Task: estimate the r2SCAN+rVV10 result for the (100) surface of RuVTe3 (P21/m).
Answer: surface formation energy 0.21 J m-2

Task: estimate the r2SCAN meta-GGA result for Na3Sr2TaO6 (C2/m).
Answer: calculated bandgap energy 4.36 eV

Task: estimate the r2SCAN+U result for hexagonal LiMnP$_{3}$O$_{9}$ (P$\bar{6}$c2, No. 188).
Answer: ρ 2.89 g/cm3 and signed distance to the hull of all other phases (positive above) 55 meV/atom

Task: estimate the r2SCAN meta-GGA result for Cs2Sn2O3 (I213).
Answer: modulus of rigidity 13 GPa and E 34 GPa

Q: What does r2SCAN+rVV10 give for monoclinic As$_{2}$Se$_{3}$?
A: The ρ is 4.91 g/cm3, the signed distance to the hull of all other phases (positive above) is -34 meV/atom and the cohesive energy is 2.98 eV per atom.
As measured, it has a density of 4.85 g/cm³ (monoclinic, single crystal, 293 K). As measured, As2Se3 (phase not stated) has a cohesive energy of 2.93 eV per atom (heats of formation).

Q: What does learned potential, on a structure that it relaxed and DFT didn't give for the (210) surface of MnNiSi (Pnma) (slab: large)?
A: The H adsorption energy from a machine-learned potential (geometry optimized with that potential, not DFT) is -0.65 eV, the S adsorption energy from a machine-learned potential (geometry optimized with that potential, not DFT) is -1.66 eV and the MLIP-predicted adsorption energy difference (H minus S) at the MLIP-optimized geometry without DFT reoptimization is 1.02 eV.

Task: estimate the r2SCAN meta-GGA result for Ba3GeO5 (I4/mcm).
Answer: ion-clamped dielectric constant (r²SCAN) 3.68

Task: estimate the r2SCAN meta-GGA result for orthorhombic Ba$_{2}$YGaTe$_{5}$ (Cmc2$_{1}$, No. 36).
Answer: ΔH$_{f}$ -1.55 eV per atom

Q: What does DFT (PBEsol) give for orthorhombic SrRh$_{2}$Ga$_{2}$ (Fddd, No. 70)?
A: The compression modulus is 87 GPa.

Task: estimate the r2SCAN+rVV10 result for triclinic Ag$_{24}$OsP$_{7}$Te$_{32}$ (P1, No. 1).
Answer: ρ 6.37 g/cm3 and cohesive energy 2.91 eV per atom

Task: estimate the r2SCAN meta-GGA result for orthorhombic LaY$_{2}$Ga$_{4}$ (Immm, No. 71).
Answer: ρ 5.90 g/cm3, signed distance to the hull of all other phases (positive above) 7 meV/atom, cohesive energy 4.14 eV per atom and DOS at the Fermi level 0.54 per eV per atom

Task: estimate the r2SCAN meta-GGA result for rhombohedral La$_{4}$Mg$_{3}$In (R$\bar{3}$m, No. 166).
Answer: volume per atom 31.2 Å^3/atom

Q: What does r2SCAN meta-GGA give for the (31-1) surface of Fe5Ge (C2/m)?
A: The surface formation energy is 2.30 J m-2.

Task: estimate the r2SCAN meta-GGA result for a neutral N vacancy in Zr4GaN2 (Cmcm) (N-rich).
Answer: formation energy E$_{f}$ 4.32 eV

Task: estimate the rev-vdW-DF2 result for orthorhombic NbSe$_{5}$ (Cmcm, No. 63).
Answer: magnetic moment per atom 0.00 μB per atom

Task: estimate the r2SCAN meta-GGA result for pyrochlore Y$_{2}$V$_{2}$O$_{7}$.
Answer: ρ 5.21 g/cm3, signed distance to the hull of all other phases (positive above) 47 meV/atom, cohesive energy 6.64 eV per atom and DOS at the Fermi level 0.08 per eV per atom

Task: estimate the r2SCAN meta-GGA result for Mn3Al5 (I4/mmm).
Answer: surface energy γ of the lowest-energy face in its most stable termination 1.10 J m-2 and work function ϕ of the energetically favoured termination of the easiest-to-form crystal face 4.33 eV

Task: estimate the r2SCAN+rVV10 result for tetragonal Ga$_{4}$GeAs$_{2}$Se (I$\bar{4}$2m, No. 121).
Answer: magnetic moment per atom 0.00 μB per atom

Q: What does r2SCAN+rVV10 give for pyrite-type PdSb$_{2}$?
A: The ρ is 8.48 g/cm3, the signed distance to the hull of all other phases (positive above) is -55 meV/atom, the cohesive energy is 3.70 eV per atom and the DOS at the Fermi level is 0.29 per eV per atom.
Experimentally, PdSb2 (Pa-3) has a density of 8.625 g/cm³ (pyrite, 298 K).

Task: estimate the HSE06 hybrid DFT result for monoclinic BaSrLuBiO$_{6}$ (Pc, No. 7).
Answer: calculated bandgap energy 3.51 eV

Q: What does r2SCAN meta-GGA give for a neutral vacant barium site (Va$_{Ba}$) in hexagonal BaPtZn (P6$_{3}$/mmc, No. 194) (Ba-rich)?
A: The formation energy E$_{f}$ is 2.84 eV.

Q: What does r2SCAN meta-GGA give for a (100)-oriented monoclinic Pb$_{2}$O$_{3}$ surface (P2$_{1}$/c, No. 14)?
A: The E$_{ads}$ (H$_{2}$O, metal/metalloid ion site) is -0.77 eV, the E$_{ads}$ (NH$_{3}$, metal/metalloid ion site) is -0.66 eV and the H$_{2}$O adsorption energy minus NH$_{3}$ adsorption energy on a metal/metalloid cation is -0.11 eV.

Q: What does r2SCAN meta-GGA give for Sr7Mg16TiO24 (Fmm2)?
A: The ρ is 4.13 g/cm3, the signed distance to the hull of all other phases (positive above) is 127 meV/atom and the cohesive energy is 5.19 eV per atom.

Task: estimate the r2SCAN+rVV10 result for NaCl-type YS.
Answer: volume per atom 20.9 Å^3/atom
Experiment gives YS (Fm-3m) a volume of 20.65 Å³/atom (diffraction).